Calculated properties

O3SeZn in #61; vdW-DF2; calculated least direct gap 3.70 eV
Nd2Te3 in #62, cell and ions relaxed in r2SCAN+rVV10; G₀W₀@HSE06 (remark: 4f levels left out); calculated least direct gap 0.77 eV [experiment: Nd2Te3 (Th3P4 type, I-43d): band gap 0.6 eV]
B3Ba5FO9 in #62, at the r2SCAN geometry; r2SCANh; calculated least direct gap 5.45 eV [experiment: optical gap 5.42 eV (orthorhombic, Sr5(BO3)3F type, single crystal, 80 K, optical absorption)]
demicheleite-(I) (BiIS) in #62; r2SCAN-L; calculated least direct gap 2.04 eV [experiment: smallest direct gap 1.63 eV (room-temperature photoluminescence peak)]
monoclinic CaO6Sr2W; r2SCANh; calculated least direct gap 4.50 eV [experiment: band gap 3.6 eV (powder, diffuse reflectance)]
LaSbS2Br2 in P21/c; r2SCAN+D3; calculated least direct gap 2.52 eV
alpha-ClCs; HSE06; calculated least direct gap 6.41 eV [experiment: band gap 8.3 eV]
CaN2Si in #61; PBE0; calculated least direct gap 5.50 eV [experiment: optical gap 4.16 eV (orthorhombic, powder, diffuse reflection spectrum)]
KBaB5O9 in P21/c; HSE06; calculated least direct gap 6.71 eV
Na2O11Ta4 in #167; PBE0; calculated least direct gap 5.96 eV [experiment: smallest direct gap 4.5 eV (powder, UV-vis diffuse reflectance)]
Cr2HgS4 in #227; r2SCAN+D4; calculated least direct gap 0.47 eV [experiment: optical gap 1.4 eV (optical absorption edge)]
As2K3S8Sm in #15; LDA (remark: 4f levels left out); calculated least direct gap 1.57 eV [experiment: band gap 2.2 eV (UV/vis/NIR spectroscopy)]
CeO4P in #14; r2SCAN0; calculated least direct gap 6.00 eV
AlCl3 in C2/m; HSEsol; calculated least direct gap 6.91 eV
Sb2O5 in C2/c; vdW-DF2; calculated least direct gap 0.27 eV
monoclinic O3W in #14, at the r2SCAN geometry; r2SCANh; calculated least direct gap 2.77 eV [experiment: smallest direct gap 3.5 eV (direct optical gap, photoelectrochemical)]
pyrite-type PtSb2; PBE0; calculated least direct gap 0.85 eV [experiment: smallest direct gap 0.4 eV]
K2O2 in #64; B3LYP; calculated least direct gap 4.38 eV
cubic BaSnO3 in Pm-3m, on the r2SCAN structure; DD-RSH-CAM with spin-orbit coupling; calculated least direct gap 4.02 eV [experiment: smallest direct gap 3.57 eV (cubic perovskite, single crystal, 300 K, STEM-EELS)]
Na3VB6O13 in P212121; r2SCAN0; calculated least direct gap 6.44 eV
α-O2Te in #92, at the r2SCAN geometry; r2SCANh; calculated least direct gap 4.17 eV [experiment: smallest direct gap 3.79 eV (alpha-O2Te (paratellurite), powder, diffuse reflectance spectroscopy)]
chalcopyrite As2CdSn; HSE06, corrected for spin-orbit coupling; calculated least direct gap 0.13 eV [experiment: band gap 0.26 eV (chalcopyrite, 298 K)]
In3Ru in #136; HSE06; calculated least direct gap 1.08 eV
ZnB12O14(OH)10 in P21/c, on the r2SCAN+rVV10 structure; r2SCANh; calculated least direct gap 7.52 eV